Computed values

C15 ZrZn₂ by WC => formation energy per atom -0.31 eV/atom [lab value: formation enthalpy -148 kJ/mol (298 K)]
tetragonal Al1 Ga2 P3 (I4̄m2) by DFT-PBEsol => formation energy per atom -0.46 eV/atom
β-silicon nitride, started as P63/m by DFT-PBEsol => formation energy per atom -1.26 eV/atom [lab value: formation enthalpy -1.226 eV/atom (powder, 298.15 K, fluorine combustion calorimetry)]
rhombohedral Cl1 O3 Rb1 (R3m) by SevenNet-0 (machine-learned potential) => formation energy per atom -0.79 eV/atom [lab value: formation enthalpy -93.8 kcal/mol (298 K)]